- rhombohedral strontium zinc oxide (No. 166), -1.2% biaxial strain parallel to (0001): rigid-ion Morse (force field) (remark: doubtful: it relaxed to a cell whose proportions differ from the given one's by over 8%) volume 19.3 Å³ per atom [experimental value: unstrained SrZnO2 (Pnma): volume = 13.90 Å³/atom (diffraction)]